Calculated properties

Calculations on Sc3AlN (space group Pm-3m) with r²SCAN yield an E_form of -1.22 eV atom⁻¹.
With r²SCAN, we obtain for Ag1 As1 Cl1 In1 (space group P3m1, No. 156) ((0001) in-plane biaxial strain of +2%, no out-of-plane cell relaxation) a lowest zone-center optical phonon frequency (negative if imaginary) of 23.79 1/cm.
With r²SCAN, we obtain for O4 Si1 Ti1 (space group P21, No. 4) (remark: doubtful) a hole conductivity effective mass (directional harmonic mean) of 1.691 mₑ.
Calculations on a sheet of CoNiO4 (+1% uniaxial strain along a shortest lattice vector) with WC yield a work function of 7.78 eV.
Calculations on Co1 Mn1 O6 Sb1 (space group P42nm, No. 102) with PBE+U yield a cell volume per atom of 10.7 Å3/atom.
Calculations on ThC (space group Fm-3m) (on the lattice of ThN) with r²SCAN yield an elastic tensor component C44 of 77.53 GPa, a ν (Hill average) of 0.304, an isotropic aggregate V_P of 5.094 km s⁻¹, a transverse wave speed c_T in a polycrystalline solid of 2.705 km s⁻¹ and a Θ_D (elastic) of 348.1 K. Experiment gives unstrained ThC (Fm-3m) a Debye temperature of 262 K (calorimetric, heat capacity).
Calculations on Ag4 Ge1 In1 (space group P-6m2, No. 187) with PET-MAD-S 1.6 (machine-learned potential) yield a cell volume per atom of 18.6 Å3/atom.
Calculations on Cd2 Se1 Te1 (space group R3m, No. 160) with PBE yield a calculated density of 5.432 g/cm3, an average nearest-neighbor distance ⟨d_NN⟩ of 2.732 Å, a cell length a of 4.535 Å, a lattice parameter c of 22.21 Å and a shortest interatomic distance involving Cd of 2.682 Å.
With PBE+U, we obtain for C2 Na2 Ni1 O6 (space group R-3, No. 148) a cell length a of 4.959 Å and a lattice parameter c of 16.49 Å.
Calculations on Co1 Cu1 Ni1 Pt1 (space group Pmmm, No. 47) ((100) biaxial strain, ε = +1.5%) with PBEsol yield a net magnetization of 0.69 μB per atom.
With PBEsol, we obtain for Li2 Nb1 O6 Ta1 (space group Pmm2, No. 25) a Θ_D (elastic) of 530.3 K.
Calculations on As2 B1 Sc1 (space group Cm, No. 8) with PBE yield a cell volume per atom of 17.5 Å3/atom.